Calculated properties

DFT (PBE) run on AlZn in R3̄m, no. 166 finished: lowest optical phonon at the zone centre (negative if imaginary) = 104.4 cm⁻¹
DFT (PBEsol) run on MoVN₂ in P3̄m1, no. 164, -1.5% biaxial strain parallel to (0001) finished: lowest optical phonon at the zone centre (negative if imaginary) = 238.3 cm⁻¹
DFT (PBEsol) run on Sn₃SeTe₂ in P3̄m1, no. 164 finished: lowest optical phonon at the zone centre (negative if imaginary) = 27.49 cm⁻¹
DFT (PBEsol) run on NiSiAs in F4̄3m, no. 216 finished: lowest optical phonon at the zone centre (negative if imaginary) = 186.7 cm⁻¹
DFT (LDA) run on CuSbBr₄ in P2/m, no. 10 finished: lowest optical phonon at the zone centre (negative if imaginary) = 41.68 cm⁻¹
DFT (r2SCAN) run on Au₂Sc in I4/mmm, no. 139 finished: lowest optical phonon at the zone centre (negative if imaginary) = 91.85 cm⁻¹
DFT (r2SCAN) run on ScAlN2 in P4/mmm, +0.8% biaxial strain in the (110) plane finished: lowest optical phonon at the zone centre (negative if imaginary) = 75.62 cm⁻¹
MACE-MPA-0+D3(BJ) (machine-learned potential) run on HfMgO₃ in R32, no. 155 finished: lowest optical phonon at the zone centre (negative if imaginary) = 137.1 cm⁻¹
DFT (PBEsol) run on Zn₃SSe₂ in P3m1, no. 156 finished: lowest optical phonon at the zone centre (negative if imaginary) = 48.28 cm⁻¹, mean electronic relative permittivity = 6.978, long-wavelength refractive index (mean over directions) = 2.642
PBE+D3(BJ) run on Al₂AsN in P4/mmm, no. 123, -1.5% strain applied along the [100] axis finished: lowest optical phonon at the zone centre (negative if imaginary) = -320.4 cm⁻¹
DFT (r2SCAN) run on rutile HfO₂ in P4₂/mnm, no. 136 (remark: doubtful) finished: lowest optical phonon at the zone centre (negative if imaginary) = 96.42 cm⁻¹
DFT (PBE) run on GaAs in P63mc, on the lattice of InAs finished: lowest optical phonon at the zone centre (negative if imaginary) = 61.16 cm⁻¹
DFT (PBE) run on Ba3ZnP2S in P4/mmm, at 1 GPa finished: lowest optical phonon at the zone centre (negative if imaginary) = 30.22 cm⁻¹
PET-OMat-S (machine-learned potential) run on Co₂RuTa in P4/mmm, no. 123 finished: lowest optical phonon at the zone centre (negative if imaginary) = 135.8 cm⁻¹
non-SCC DFTB (tight binding) run on zinc-blende SiC, -2% biaxial strain parallel to (001) finished: lowest optical phonon at the zone centre (negative if imaginary) = 845.4 cm⁻¹
PET-OMat-S (machine-learned potential) run on Ga₂NiTa in I4/mmm, no. 139 (remark: doubtful: it relaxed to a cell whose proportions differ from the given one's by over 8%) finished: lowest optical phonon at the zone centre (negative if imaginary) = -87.98 cm⁻¹
DFT (PBEsol) run on ordered CdSe₀.₅Te₀.₅ in P3m1, no. 156, (0001) plane strained biaxially by +1.6%, remaining dimensions unchanged finished: lowest optical phonon at the zone centre (negative if imaginary) = 31.47 cm⁻¹
DFT (PBEsol) run on HfSe₂, 2D form finished: lowest optical phonon at the zone centre (negative if imaginary) = 97.03 cm⁻¹
PET-OMAD-S (machine-learned potential) run on ordered SbTa₀.₅Nb₀.₅S₄, 2D form, under an in-plane biaxial strain of +0.5% finished: lowest optical phonon at the zone centre (negative if imaginary) = 17.48 cm⁻¹
DFT (PBEsol) run on tetragonal PbTiO3 in P4mm finished: lowest optical phonon at the zone centre (negative if imaginary) = 89.30 cm⁻¹, mean electronic relative permittivity = 7.189, long-wavelength refractive index (mean over directions) = 2.681, birefringence (extraordinary less ordinary index) = -0.110 [expt.: electronic permittivity 7 (300 K), refractive index 2.668 (ceramic, at 633 nm, 300 K, ellipsometry)]
SevenNet-l3i5 (machine-learned potential) run on CsSbF₆ in R3̄, no. 148 finished: lowest optical phonon at the zone centre (negative if imaginary) = 46.76 cm⁻¹
DFT (r2SCAN) run on IrO₂, 2D form, under an in-plane biaxial strain of +1% finished: lowest optical phonon at the zone centre (negative if imaginary) = 418.3 cm⁻¹
DFT (r2SCAN) run on CdRbSb in P4/nmm, no. 129, +1.2% biaxial strain parallel to (001) finished: lowest optical phonon at the zone centre (negative if imaginary) = 40.35 cm⁻¹
Stillinger-Weber (force field) run on ordered Cd₀.₅Hg₀.₅S in P4̄m2, no. 115, -2.25% biaxial strain parallel to (001) finished: lowest optical phonon at the zone centre (negative if imaginary) = 103.1 cm⁻¹